Simulation summary

Zr3NbC2N2 (space group P-6m2), (11-20) surface, 6.3 Å film by HSE06 => computed energy band gap 0.00 eV
pyrite-type GeN$_{2}$ (110), d$_{slab}$ = 9.9 Å by TPSS => computed energy band gap 0.00 eV
rhombohedral CsReCl$_{6}$ (11$\bar{2}$0) (space group R$\bar{3}$), d$_{slab}$ = 9.3 Å by HSE12s => computed energy band gap 1.31 eV
α-Sr$_{2}$VO$_{4}$ (100), d$_{slab}$ = 7.6 Å by vdW-DF => computed energy band gap 0.00 eV [measured: Sr2VO4 (I4/mmm): band gap 0.2 eV (film, optical conductivity)]
Ni$_{6}$Zn$_{2}$Ge, (10$\bar{1}$0) slab, slab thickness of about 12 Å, indexed in the ordered cell, Ni atoms nearest the surface replaced with Pd by HSE06 => computed energy band gap 0.00 eV
orthorhombic BaSr$_{2}$RhO$_{5}$ (010) (space group Immm), d$_{slab}$ = 5.9 Å by HSE06 (remark: doubtful) => computed energy band gap 1.22 eV
rhombohedral NiGaF$_{6}$ (10$\bar{1}$0) (space group R$\bar{3}$), d$_{slab}$ = 7.1 Å by HSE06 => computed energy band gap 2.69 eV
rhombohedral Sr$_{3}$Lu$_{4}$O$_{9}$ (space group R3) by HSE06 => computed energy band gap 4.99 eV
marcasite RuP$_{2}$ by r2SCAN => computed energy band gap 0.62 eV [measured: optical gap 0.8 eV (298 K)]
VSnS4 (space group P2/c), sheet, 1 layer by HSE06+D3(BJ) => computed energy band gap 1.16 eV
Ge9C (space group Cm) by HSE06 => computed energy band gap 0.00 eV
tetragonal Nb$_{2}$Co$_{2}$GaSb (110) (space group I$\bar{4}$2d), d$_{slab}$ = 6.1 Å by r²SCAN+rVV10 => computed energy band gap 0.00 eV
Zr$_{6}$CuAs$_{2}$, (10$\bar{1}$0) slab, thickness: approx. 13 Å, indexing: ordered cell by HSE06 => computed energy band gap 0.00 eV
tetragonal LiZnPO$_{4}$ (100) (space group I$\bar{4}$), d$_{slab}$ = 7.1 Å by HSE06 => computed energy band gap 5.64 eV
CrCoB (space group Fmmm) by PBEsol+SOC => computed energy band gap 0.00 eV
monoclinic BaScTe$_{3}$ (space group C2/m) by HSE06 => computed energy band gap 1.50 eV
tetragonal TiIr$_{4}$Al$_{5}$ (110) (space group P4/mmm), d$_{slab}$ = 4.2 Å by HSE06 => computed energy band gap 0.00 eV
BaGeAs, (11$\bar{2}$0) slab, approx. thickness 9 Å, P instead of the outermost As by LDA+SOC => computed energy band gap 0.00 eV
ThCs$_2$I$_6$ (space group P$\bar{3}$m1, #164) by PBEsol => computed energy band gap 3.01 eV
YRh2Zn2 (space group P4/mbm), (100) surface, 10.8 Å film by PBEsol => computed energy band gap 0.00 eV
hexagonal In$_{3}$AlO$_{6}$ (11$\bar{2}$0) (space group P$\bar{6}$m2), d$_{slab}$ = 5.1 Å by r2SCAN => computed energy band gap 1.56 eV
tetragonal Ru$_{12}$AlGa$_{2}$ (space group I4/m) by HSE06 => computed energy band gap 0.00 eV
ScGe, (001) slab, thickness ≈ 10 Å by LDA => computed energy band gap 0.00 eV
rhombohedral Ni$_{4}$Zn (space group R$\bar{3}$m) by PBEsol+SOC => computed energy band gap 0.00 eV